PBE run on CdGePBi in R3m finished: avg. Fermi velocity vF = 8.429 10⁵ m/s
PBEsol run on PdCoO2 delafossite, -4.5% uniaxial strain along [1-100] finished: avg. Fermi velocity vF = 4.836 10⁵ m/s, total energy per atom referenced to zero strain = 17.06 meV per atom, tension-positive uniaxial stress = -11.98 GPa
PBE+SOC run on TiMoN2 in P-3m1, on the lattice of ZrMoN2 finished: avg. Fermi velocity vF = 3.095 10⁵ m/s
PBE run on NbVN2 in P3m1, -1% uniaxial strain along [1-100] finished: avg. Fermi velocity vF = 2.607 10⁵ m/s, total energy per atom referenced to zero strain = 0.419 meV per atom, tension-positive uniaxial stress = -1.058 GPa
LDA run on PbSnBi2 in P3m1, -0.75% biaxial strain in the (0001) plane (remark: doubtful) finished: avg. Fermi velocity vF = 5.800 10⁵ m/s
PBE run on PtAg in R-3m, on the lattice of PtCu finished: avg. Fermi velocity vF = 8.451 10⁵ m/s
PBEsol run on LaVZn2 in P4/mmm, on the lattice of LaMnZn2 finished: avg. Fermi velocity vF = 2.314 10⁵ m/s, electron spin polarization in an energy window around EF = 27.06 %, largest on-site spin moment = 1.314 Bohr magnetons
PBE+D3(BJ) run on GePb3 in P-4m2, at 2 GPa (remark: doubtful) finished: avg. Fermi velocity vF = 5.859 10⁵ m/s
TPSS run on L21 Co2FeSi finished: avg. Fermi velocity vF = 3.621 10⁵ m/s, largest on-site spin moment = 2.842 Bohr magnetons; vs experimental value: ordered moment 2.6 μB (L2_1 full Heusler, for Fe, 300 K, XMCD at L2)
PBE+D3(BJ) run on TiSe2 in P-3m1, on the lattice of SnSe2 finished: avg. Fermi velocity vF = 1.996 10⁵ m/s, Hill shear modulus = 13.54 GPa, Young's modulus E in the Hill approximation = 26.69 GPa, elastic stiffness coefficient c11 = 56.93 GPa, elastic stiffness coefficient c12 = 0.13 GPa, elastic stiffness coefficient c13 = -2.90 GPa; vs experimental value: unstrained TiSe2 (P-3m1): C11 120 GPa; unstrained TiSe2 (trigonal, P-3m1): C12 42 GPa (single crystal, inelastic neutron scattering)
rSCAN run on L12 AuCu3 in Pm-3m (remark: doubtful) finished: avg. Fermi velocity vF = 9.033 10⁵ m/s
PBEsol run on TaVN2 in P4/mmm (remark: doubtful) finished: avg. Fermi velocity vF = 4.817 10⁵ m/s
PBEsol run on Hg2AsF in R3m (remark: doubtful) finished: avg. Fermi velocity vF = 5.273 10⁵ m/s
LDA run on ordered Hf0.5Ti0.5N in P-6m2 (remark: doubtful) finished: avg. Fermi velocity vF = 4.404 10⁵ m/s
PW91 run on L12 Pd3Au in Pm-3m, -2% biaxial strain in the (110) plane (remark: doubtful) finished: avg. Fermi velocity vF = 2.561 10⁵ m/s
LDA run on ZrN in P63/mmc, -3% biaxial strain in the (0001) plane (remark: doubtful) finished: avg. Fermi velocity vF = 5.079 10⁵ m/s
TPSS run on AlGaBi2 in P-4m2 (remark: doubtful) finished: avg. Fermi velocity vF = 6.195 10⁵ m/s
vdW-DF-cx run on TiIn in Pm-3m, on the lattice of HfIn (remark: doubtful) finished: avg. Fermi velocity vF = 2.337 10⁵ m/s
PBE run on LaAlGe in P-6m2, on the lattice of LaGaGe finished: avg. Fermi velocity vF = 3.650 10⁵ m/s
r²SCAN run on NbAlN2 in P-3m1, -1.2% biaxial strain in the (0001) plane (remark: doubtful) finished: avg. Fermi velocity vF = 4.657 10⁵ m/s
PBEsol run on ordered Si0.5Ge0.5 in P63/mmc finished: avg. Fermi velocity vF = 11.69 10⁵ m/s, total-energy difference E − E_I-4m2 = 50.91 meV per atom
PBEsol run on LiAg2Bi in Fm-3m finished: avg. Fermi velocity vF = 7.776 10⁵ m/s
PBE run on zinc-blende MnN, -2% biaxial strain in the (110) plane finished: avg. Fermi velocity vF = 1.352 10⁵ m/s, average in-plane normal stress (+ tensile, − compressive) = -3.945 GPa
LDA run on hcp Re, +0.8% uniaxial strain along [1-100] (remark: doubtful) finished: avg. Fermi velocity vF = 4.960 10⁵ m/s
WC run on TiAl2 in Fm-3m finished: avg. Fermi velocity vF = 4.053 10⁵ m/s
PBEsol run on ZrCrN2 in P-6m2 finished: avg. Fermi velocity vF = 1.713 10⁵ m/s
PBEsol run on AlW3 in Fm-3m (remark: doubtful) finished: avg. Fermi velocity vF = 4.649 10⁵ m/s
optB86b-vdW run on WP in Fm-3m, at 2.5 GPa (remark: doubtful) finished: avg. Fermi velocity vF = 5.044 10⁵ m/s
PBE run on Al2Cu in P4/mmm (remark: doubtful) finished: avg. Fermi velocity vF = 9.985 10⁵ m/s
PBE run on HfZrSi2 in Cmmm (remark: doubtful) finished: avg. Fermi velocity vF = 4.366 10⁵ m/s
WC run on dhcp Pd in P63/mmc, +3% biaxial strain in the (0001) plane (remark: doubtful) finished: avg. Fermi velocity vF = 2.078 10⁵ m/s
LDA run on Se in Pmma, +2.4% biaxial strain in the (100) plane (remark: doubtful) finished: avg. Fermi velocity vF = 11.90 10⁵ m/s